According to DFT (PBEsol), AgAuAl2O4 (P-6m2) has a calculated min. direct gap of 1.798 eV. According to r²SCAN+rVV10, Cs₂Ge₂O₃ (R3̄m, #166) has a calculated min. direct gap of 1.372 eV. According to HSE06 hybrid DFT, ScNbO4 (P21/c) has a calculated min. direct gap of 3.492 eV. Measurements on ScNbO4 (monoclinic wolframite-type, P2/c) find a band gap of 4.8 eV (powder, UV-vis diffuse reflectance). At the DFT (PBEsol) level, HgBe₂SSe₂ (P3m1, #156) shows a calculated min. direct gap of 0.527 eV. According to DD-PBE0, SnSiS₂Se₂ (C2, #5) has a calculated min. direct gap of 3.077 eV. According to rVV10, Au₂InGaSeTe₃ (P1, #1) (pressurized to 6 GPa) has a calculated min. direct gap of 0.407 eV. According to LAK, SrAg₂S₂ (I4₁/amd, #141) (+1% uniaxial deformation along [110]) has a calculated min. direct gap of 2.699 eV. According to HSE06 hybrid DFT, ordered Cd₀.₂₅Hg₀.₇₅Se (I4̄2m, #121) has a calculated min. direct gap of 0.212 eV. At the HSE06 hybrid DFT level, In₆WO₁₂ (R3̄, #148) (biaxial ε_∥ = +1.5%, (0001) plane) shows a calculated min. direct gap of 3.661 eV. At the GW (G0W0 from r²SCAN) level, copper cyanide (P6mm, #183) (cell parameters taken from AuCN) shows a calculated min. direct gap of 2.588 eV. At the MN12-SX level, Si₄C₃Ge (I4̄2m, #121) (+1% uniaxial deformation along [110], cell otherwise fixed) shows a calculated min. direct gap of 0.979 eV. At the revPBE0 level, Cu3VS3Se (R3m) shows a calculated min. direct gap of 3.005 eV.